Simulation summary

Task: estimate the DFT-r2SCAN result for orthorhombic CoPdNi4 (space group Cmmm, #65) ((001) biaxial strain, ε∥ = +2.25%, ε⊥ = 0) (remark: without LO-TO splitting).
Answer: highest zone-center phonon frequency 247 cm-1

Q: What does SevenNet-0 (machine-learned potential) give for tetragonal TaRhPtPd (space group I-4m2, #119) (remark: without LO-TO splitting)?
A: The highest zone-center phonon frequency is 164 cm-1.

Task: estimate the DFT-r2SCAN result for tetragonal Zn5Tl2S8 (space group I-4m2, #119) (remark: without LO-TO splitting).
Answer: highest zone-center phonon frequency 322 cm-1

Q: What does DFT-PBEsol give for orthorhombic K2Na2TiTe4 (space group C222, #21) ((100) biaxial strain, ε = +2%) (remark: without LO-TO splitting)?
A: The highest zone-center phonon frequency is 285 cm-1.

Q: What does DFT-PBEsol give for 3C-SiC (space group F-43m, #216) (shear strain of +2.25% between the [110] and [001] directions) (remark: without LO-TO splitting)?
A: The highest zone-center phonon frequency is 799 cm-1.
As measured, unstrained SiC (3C (zinc blende), F-43m) has a highest zone-centre phonon of 797.5 cm⁻¹ (292 K, FTIR reflectance).

Q: What does MACE-MPA-0 (machine-learned potential) give for tetragonal CaPtGeH (space group P4/nmm, #129) (remark: without LO-TO splitting)?
A: The highest zone-center phonon frequency is 806 cm-1.

Task: estimate the DFT-PBEsol result for triclinic Nb2MoO8 (space group P1, #1) ((001) biaxial strain, ε = +1.6%) (remark: without LO-TO splitting).
Answer: highest zone-center phonon frequency 943 cm-1

Q: What does PET-OMAD-S (machine-learned potential) give for trigonal Sc3InGa2N6 (space group P3m1, #156) (remark: without LO-TO splitting)?
A: The highest zone-center phonon frequency is 651 cm-1.

Task: estimate the DFT-PBEsol result for orthorhombic Li2GeSe3 (space group Imm2, #44) (remark: without LO-TO splitting).
Answer: highest zone-center phonon frequency 364 cm-1

Q: What does DFT-PBEsol give for trigonal ordered Mg0.75Zn0.25O (space group P3m1, #156) (remark: without LO-TO splitting)?
A: The highest zone-center phonon frequency is 639 cm-1.

Q: What does EAM (force field) give for L12 Pd3Ag (remark: without LO-TO splitting)?
A: The highest zone-center phonon frequency is 206 cm-1.

Task: estimate the MACE-MPA-0 (machine-learned potential) result for tetragonal ordered Si0.1Ge0.9 (space group I-4m2, #119) (remark: without LO-TO splitting).
Answer: highest zone-center phonon frequency 343 cm-1

Task: estimate the r2SCAN+D3(BJ) result for rhombohedral Ag2HfI6 (space group R-3, #148) (remark: without LO-TO splitting).
Answer: highest zone-center phonon frequency 145 cm-1

Task: estimate the DFT-HSE06 result for monoclinic NbMo3Al4 (space group Pm, #6) (remark: without LO-TO splitting).
Answer: highest zone-center phonon frequency 376 cm-1

Q: What does PET-OMat-S (machine-learned potential) give for rhombohedral ordered Cd0.75Zn0.25Se (space group R3m, #160) (remark: without LO-TO splitting)?
A: The highest zone-center phonon frequency is 209 cm-1.

Task: estimate the PET-OMat-S (machine-learned potential) result for tetragonal MgLaRu2Ge2 (space group P4mm, #99) (remark: without LO-TO splitting).
Answer: highest zone-center phonon frequency 258 cm-1

Q: What does DFT-PBEsol give for monoclinic AgInTe2O8 (space group C2/m, #12) ((001) biaxial strain, ε = +3%) (remark: doubtful: it relaxed to a cell whose proportions differ from the given one's by over 8%; without LO-TO splitting)?
A: The highest zone-center phonon frequency is 779 cm-1.

Task: estimate the DFT-r2SCAN result for cubic ScCuZnAl (space group F-43m, #216) (remark: without LO-TO splitting).
Answer: highest zone-center phonon frequency 275 cm-1

Q: What does DFT-PBEsol give for trigonal ordered GaP0.5As0.25Sb0.25 (space group P3m1, #156) (+2% axial strain in the [1-100] direction) (remark: without LO-TO splitting)?
A: The highest zone-center phonon frequency is 357 cm-1.

Task: estimate the PET-OMat-S (machine-learned potential) result for trigonal MgPd3Cu2 (space group P-3m1, #164) (remark: without LO-TO splitting).
Answer: highest zone-center phonon frequency 293 cm-1

Q: What does DFT-PBEsol give for orthorhombic BeZnSe2 (space group Pmc21, #26) (remark: without LO-TO splitting)?
A: The highest zone-center phonon frequency is 524 cm-1.

Task: estimate the rVV10 result for α-NSe (remark: without LO-TO splitting).
Answer: highest zone-center phonon frequency 747 cm-1

Q: What does HISS give for cubic Sr3SbBr3 (space group Pm-3m, #221) (remark: without LO-TO splitting)?
A: The highest zone-center phonon frequency is 164 cm-1.

Task: estimate the DFT-r2SCAN result for orthorhombic TaNbAu3 (space group Cmcm, #63) (remark: without LO-TO splitting).
Answer: highest zone-center phonon frequency 194 cm-1

Task: estimate the DFT-r2SCAN result for PbCl2-type CaF2 (remark: without LO-TO splitting).
Answer: highest zone-center phonon frequency 426 cm-1
In the lab, CaF2 (fluorite, Fm-3m) shows a highest zone-centre phonon of 323 cm⁻¹ (single crystal, 300 K, Raman spectroscopy).

Task: estimate the DFT-PBEsol result for tetragonal In3SbSe2 (space group I4/mmm, #139) (+2.4% axial strain in the [110] direction) (remark: without LO-TO splitting).
Answer: highest zone-center phonon frequency 156 cm-1

Q: What does DFT-r2SCAN give for tetragonal Zr2Tl (space group I4/mmm, #139) (remark: without LO-TO splitting)?
A: The highest zone-center phonon frequency is 196 cm-1.

Task: estimate the HSE06+D3 result for rhombohedral TaO2H (space group R3m, #160) (remark: without LO-TO splitting).
Answer: highest zone-center phonon frequency 2233 cm-1

Q: What does DFT-HSE06 give for SrTiPt2Ga (space group I-4m2) (remark: without LO-TO splitting)?
A: The highest zone-center phonon frequency is 240 cm-1.

Task: estimate the DFT-HSE06 result for tetragonal Na2CuAsS4 (space group I-42m, #121) (remark: without LO-TO splitting).
Answer: highest zone-center phonon frequency 404 cm-1

Task: estimate the DFT-r2SCAN result for KRbLiVTe4 (space group I-4) (remark: without LO-TO splitting).
Answer: highest zone-center phonon frequency 312 cm-1

Q: What does PET-OMAD-S (machine-learned potential) give for tetragonal ZnAl2SnP4 (space group I-42m, #121) (cell parameters taken from ZnAl2SnAs4) (remark: without LO-TO splitting)?
A: The highest zone-center phonon frequency is 363 cm-1.